Calculated properties

Compound, Symmetry, Method, Result, measured
NbHPo₂, "R3m, No. 160", r2SCAN shifted to the HSE06 gap + spin-orbit coupling, refractive index at 589 nm (across c) 5.97; refractive index at 589 nm (along c) 4.12, -
C14H8AuFeN7, C2/m, r2SCAN+rVV10 shifted to the HSE06 gap, refractive index at 589 nm (along c) 2.02; refractive index at 589 nm (along b) 2.07; refractive index at 589 nm (perpendicular to the bc plane) 2.32, -
ordered MgTe₀.₇₅S₀.₂₅, "Pmn2₁, No. 31", r2SCAN+rVV10 shifted to the HSE06 gap, refractive index at 589 nm (along a) 2.34; refractive index at 589 nm (along b) 2.35; refractive index at 589 nm (along c) 2.37, -
strontium molybdenum trioxide, "Ibam, No. 72", r2SCAN+U shifted to the HSE06 gap, refractive index at 589 nm (along a) 2.66; refractive index at 589 nm (along b) 2.58; refractive index at 589 nm (along c) 1.49, -
Rb₄Ge(P₂S₆)₂, "C2/c, No. 15", r2SCAN+rVV10 shifted to the HSE06 gap, refractive index at 589 nm (along b) 2.11; refractive index at 589 nm (at 5° from a) 2.22; refractive index at 589 nm (nearly perpendicular to the ab plane) 2.32, -
Tl₂CdBr₃Cl, "Immm, No. 71", r2SCAN+rVV10 shifted to the HSE06 gap, refractive index at 589 nm (along a) 2.10; refractive index at 589 nm (along b) 2.10; refractive index at 589 nm (along c) 2.23, -
Ni₃(P₂O₇)₂, "P1, No. 1", r2SCAN+U shifted to the HSE06 gap, refractive index at 589 nm (at 40° from b) 1.00; refractive index at 589 nm (at 53° from c) 1.65; refractive index at 589 nm (at 39° from c) 2.13, -
CaCeN₂, "I4₁/amd, No. 141", r2SCAN shifted to the HSE06 gap, refractive index at 589 nm (across c) 3.19; refractive index at 589 nm (along c) 3.30, -
U₃O₈(OH)₂, "P1̄, No. 2", r2SCAN shifted to the HSE06 gap, refractive index at 589 nm (at 25° from b) 1.97; refractive index at 589 nm (at 50° from a) 2.01; refractive index at 589 nm (at 40° from a) 2.06, -
K₂ZnSnTe₄, "I4̄2m, No. 121", r2SCAN+rVV10 shifted to the HSE06 gap, refractive index at 589 nm (across c) 3.14; refractive index at 589 nm (along c) 3.65, -
BaCr2AsO10, P-1, r2SCAN shifted to the HSE06 gap, refractive index at 589 nm (at 40° from c) 1.90; refractive index at 589 nm (at 42° from a) 2.08; refractive index at 589 nm (at 39° from b) 2.11, -
BaSn(SO₄)₂, "P3̄, No. 147", r2SCAN shifted to the HSE06 gap, refractive index at 589 nm (across c) 1.75; refractive index at 589 nm (along c) 1.79, -
Sb2Te2Se, R3m, r2SCAN+rVV10 shifted to the HSE06 gap, refractive index at 589 nm (across c) 5.31; refractive index at 589 nm (along c) 7.10, -
NaHgBr3, P-1, r2SCAN+rVV10 shifted to the HSE06 gap, refractive index at 589 nm (at 30° from c) 1.92; refractive index at 589 nm (at 59° from b) 1.99; refractive index at 589 nm (at 33° from b) 2.19, -
Li₂CaPuCl₈, "P1̄, No. 2", r2SCAN+rVV10 shifted to the HSE06 gap, refractive index at 589 nm (at 43° from b) 1.74; refractive index at 589 nm (at 35° from c) 1.80; refractive index at 589 nm (at 38° from a) 1.84, -
holmium oxyorthosilicate, "P2₁/c, No. 14", r2SCAN shifted to the HSE06 gap, refractive index at 589 nm (at 30° from a) 1.83; refractive index at 589 nm (along b) 1.84; refractive index at 589 nm (at 46° from c) 1.86, -
Rb4As2O7, C2, r2SCAN shifted to the HSE06 gap, refractive index at 589 nm (at 38° from c) 1.62; refractive index at 589 nm (along b) 1.64; refractive index at 589 nm (at 24° from a) 1.65, -
KLiRuF₆, "P312, No. 149", r2SCAN shifted to the HSE06 gap, refractive index at 589 nm (across c) 1.53; refractive index at 589 nm (along c) 1.51, -
germanium oxide, "Ama2, No. 40", r2SCAN shifted to the HSE06 gap, refractive index at 589 nm (along a) 1.61; refractive index at 589 nm (along b) 1.60; refractive index at 589 nm (along c) 1.61, "GeO2 (P3121): refractive index 1.735 (at 589 nm, along c, polarizing microscope); GeO2 (α-quartz type, P3121): refractive index 1.695 (in the basal plane)"
C4HCl2NO2, P21/c, r2SCAN+rVV10 shifted to the HSE06 gap, refractive index at 589 nm (at 29° from a) 1.53; refractive index at 589 nm (along b) 2.03; refractive index at 589 nm (at 38° from c) 2.07, -
Au₂InSbSe₄, "P1, No. 1", r2SCAN+rVV10 shifted to the HSE06 gap, refractive index at 589 nm (at 24° from b) 3.53; refractive index at 589 nm (at 43° from c) 3.97; refractive index at 589 nm (at 47° from c) 4.04, -
Cs₂TiTe₂Se, "P1̄, No. 2", r2SCAN+rVV10 shifted to the HSE06 gap, refractive index at 589 nm (at 19° from a) 2.11; refractive index at 589 nm (at 37° from b) 2.64; refractive index at 589 nm (at 32° from c) 2.75, -
La₂MgFeO₆, "C2/m, No. 12", r2SCAN+U shifted to the HSE06 gap, refractive index at 589 nm (at 54° from a) 2.21; refractive index at 589 nm (at 13° from b) 2.53; refractive index at 589 nm (at 25° from c) 2.64, -
BiNiTaO₆, "P4₂nm, No. 102", r2SCAN+U shifted to the HSE06 gap, refractive index at 589 nm (across c) 2.40; refractive index at 589 nm (along c) 2.57, -
PbMg(SO4)2, C2/m, r2SCAN shifted to the HSE06 gap, refractive index at 589 nm (at 6° from a) 1.71; refractive index at 589 nm (along b) 1.71; refractive index at 589 nm (nearly perpendicular to the ab plane) 1.74, -
K₂AuCl₄, "P4/mmm, No. 123", r2SCAN+rVV10 shifted to the HSE06 gap, refractive index at 589 nm (across c) 0.28; refractive index at 589 nm (along c) 1.61, -
K₂Fe(SO₄)₂·6H₂O Tutton salt, -, r2SCAN+U shifted to the HSE06 gap, refractive index at 589 nm (perpendicular to the bc plane) 1.52; refractive index at 589 nm (along b) 1.53; refractive index at 589 nm (along c) 1.54, refractive index 1.476 (at 589 nm)
Na₂LiIrO₄, "P2/m, No. 10", r2SCAN shifted to the HSE06 gap, refractive index at 589 nm (at 49° from c) 2.07; refractive index at 589 nm (along b) 2.27; refractive index at 589 nm (at 31° from a) 2.86, -
BaPbNiF₆, "P3, No. 143", r2SCAN+U shifted to the HSE06 gap, refractive index at 589 nm (across c) 1.72; refractive index at 589 nm (along c) 1.69, -
La₆Ge₃S₁₄, "P3, No. 143", r2SCAN shifted to the HSE06 gap, refractive index at 589 nm (across c) 2.88; refractive index at 589 nm (along c) 2.86, -
C₁₆H₂₈N₁₀NiO₁₀, "P1̄, No. 2", r2SCAN+rVV10 shifted to the HSE06 gap, refractive index at 589 nm (at 20° from a) 1.58; refractive index at 589 nm (at 45° from b) 1.69; refractive index at 589 nm (another way at 45° from b) 1.73, -
C₁₁H₁₇NO₃S, "P1̄, No. 2", r2SCAN+rVV10 shifted to the HSE06 gap, refractive index at 589 nm (at 33° from b) 1.58; refractive index at 589 nm (at 19° from a) 1.74; refractive index at 589 nm (at 35° from c) 1.80, -